[PET-OMAD-S (machine-learned potential)] SbTe5 (P2/m), +3% biaxial strain in the (001) plane, other dimensions held: lowest optical phonon at the zone centre (negative if imaginary) = -27.06 cm⁻¹
[r2SCAN meta-GGA] hexagonal CaMg2BN3 (P63/mmc): energy of formation = -0.97 eV/atom
[PET-MAD-S 1.6 (machine-learned potential)] CaZn2 (Fd-3m): volume = 19.7 Å³/atom
[PBEsol on HSE06 bands+SOC] tetragonal ZnLiRbS2 (I-4m2): electron mobility at 300 K (mean over directions) = 97.87 cm²/(V s), electron mobility at 300 K (in the basal plane) = 106.8 cm²/(V s), electron mobility at 300 K (along c) = 79.92 cm²/(V s)
[r2SCAN meta-GGA] orthorhombic BeCdSSe (Pmn21): static permittivity = 8.9
[HSE06 hybrid DFT] tetragonal PbHgLi2Te4 (I-42m): hole mass (harmonic mean over directions) = 0.224 m_e
[LDA (VWN)] Zr2P2TeSe (Imm2): calculated band gap = 0.00 eV
[mTASK] monoclinic PtPdGe2S4Se2 (Cm): calculated band gap = 1.73 eV
[DFT (PBEsol)] cubic IrWGe (F-43m): density of states within about 0.2 eV of the Fermi level = 0.762 states/eV per atom, mean Fermi velocity = 3.620 10⁵ m/s, shear modulus (Hill average) = 56.44 GPa, Young's modulus (Hill average) = 156.6 GPa, elastic constant C11 = 285.2 GPa, elastic constant C12 = 206.0 GPa
[HSE06+D3(BJ)] BiIn3S2Te4 (R3m): energy of formation = -0.38 eV/atom
[r2SCAN meta-GGA] pyrochlore V2Lu2O7, +2.4% uniaxial strain along [110], other dimensions held: lowest optical phonon at the zone centre (negative if imaginary) = -123.6 cm⁻¹
[r2SCAN meta-GGA] wurtzite InSb, +1.5% uniaxial strain along [0001], other dimensions held: calculated band gap = 0.00 eV; vs measured: unstrained InSb (F-43m): band gap = 0.16 eV